DFT results

1. rhombohedral CSi9 (R3m): r²SCAN density of states within about 0.2 eV of the Fermi level 0.031 states/eV per atom
2. orthorhombic MgO4Zn3 (Cmmm), -2.4% uniaxial strain parallel to [100]: vdW-DF-cx volume 9.7 Å³/atom
3. trigonal Co2P2Ta (P-3m1): MS0 volume 12.8 Å³/atom
4. Sn3Ge5 (I-42m): vdW-DF3-opt2 (remark: doubtful: the cell and its end members may not have kept one structure) energy of mixing from Sn and Ge in the I41/amd structure 29.01 meV/atom
5. Ca2Au2PBi (P3m1), at 4 GPa: MACE-MPA-0 (machine-learned potential) volume 22.4 Å³/atom
6. tetragonal CuMn3N (P-4m2): HSE12s volume 14.0 Å³/atom
7. tetragonal Ru2TaV (P4/mmm): HSE computed band gap 0.00 eV
8. monoclinic Au2SrYZn2 (C2/m): GGA-PBEsol density of states within about 0.4 eV of the Fermi level 0.646 states/eV per atom
9. hexagonal BaHMgP (P63mc), -3% (0001) biaxial strain: PET-OMAD-S+D3(BJ) (machine-learned potential) (remark: without LO-TO splitting) highest zone-center phonon 1192 cm-1
10. orthorhombic GeSn (Pmm2): r²SCAN density of states within about 0.2 eV of the Fermi level 0.049 states/eV per atom
11. rhombohedral As5Ga8Sb3 (R3m): HSE computed band gap 0.18 eV
12. monoclinic Al4N2PSb (Pm): GGA-PBEsol lowest optical phonon at the zone centre (negative if imaginary) 93.12 cm⁻¹
13. orthorhombic CdHg3SSe2Te (Amm2): Stillinger-Weber (force field) (remark: without LO-TO splitting) highest zone-center phonon 324 cm-1
14. In4BAs5 (I-4): r²SCAN electron effective mass 0.03 m_e
15. chalcopyrite MgP2Si: r²SCAN lattice constant a 5.722 Å, lattice constant c 10.19 Å, density 2.276 g/cm³, mean distance to the nearest neighbour 2.326 Å, shortest distance from Si to its first shell of neighbours 2.253 Å, longest distance from Si to its first shell of neighbours 2.253 Å [experiment: a = 5.72, c = 10.11 Å, density 2.29 g/cm³ (chalcopyrite, from lattice constants)]
16. 4H-SiC (P63mc), +2.4% uniaxial strain along [11-20]: DFT-LDA energy relative to the unstrained cell 8.339 meV/atom, uniaxial stress, positive in tension 10.87 GPa
17. LiGePSe (R3m): HSE12s volume 21.3 Å³/atom
18. orthorhombic MnSn2 (Pnnm): HSE (remark: not the ground state; doubtful: it relaxed to a cell whose proportions differ from the given one's by over 8%) magnetic moment 1.27 μB/atom
19. tetragonal CsNa2S4Sb (I-42m): r²SCAN static dielectric constant 6.7
20. cubic perovskite O3RbTa: GGA-PBEsol mean electronic relative permittivity 5.828, long-wavelength refractive index (mean over directions) 2.414, birefringence (extraordinary less ordinary index) 0.000
21. In2BNAs2 (Cm): r²SCAN computed band gap 0.00 eV
22. cubic Co2InMn (Fm-3m): r²SCAN magnetic moment 1.47 μB/atom
23. orthorhombic Fe2O5Sr3 (Immm): LDA+U magnetic moment 0.80 μB/atom
24. trigonal GaInSTe (P-3m1): r2SCAN+D3(BJ) formation energy -0.48 eV/atom
25. ilmenite-type MnNiO3 (R-3), -3% (0001) biaxial strain: optB88-vdW+U magnetic moment 0.20 μB/atom [experiment: unstrained MnNiO3 (ilmenite, R-3): saturation moment per atom 0.14 μB (approximate, per formula unit)]
26. rhombohedral N6Ta3TiZr2 (R32): GGA-PBEsol density of states within about 0.4 eV of the Fermi level 0.384 states/eV per atom, shear modulus (Hill average) 176.3 GPa, Young's modulus (Hill average) 445.4 GPa, elastic constant C11 577.0 GPa, elastic constant C12 190.8 GPa, elastic constant C13 167.2 GPa
27. trigonal C3HfN3Nb5 (P3m1): MACE-MPA-0 (machine-learned potential) elastic constant C44 150.2 GPa, Poisson's ratio (Hill average) 0.291, longitudinal speed of sound in a polycrystal 7.815 km/s, transverse speed of sound in a polycrystal 4.244 km/s, elastic Debye temperature 628.4 K
28. orthorhombic HfO4Zr (Cmmm): HSE computed band gap 5.28 eV
29. ZrNbMoP3 (R3): GGA-PBEsol lowest optical phonon at the zone centre (negative if imaginary) 184.7 cm⁻¹
30. tetragonal zircon BiO4V (I41/amd): PBEsol+SOC computed band gap 2.39 eV
31. tetragonal CaGa6 (P4/mmm): r2SCAN+SOC formation energy -0.29 eV/atom
32. tetragonal C2GeSi (P-4m2): GGA-PBEsol volume 11.1 Å³/atom